{"compound": "garnet-type Co3Al2Si3O12", "method": "revPBE", "lattice constant a [Å]": 11.642, "observed": "a = 11.46 Å (diffraction)"}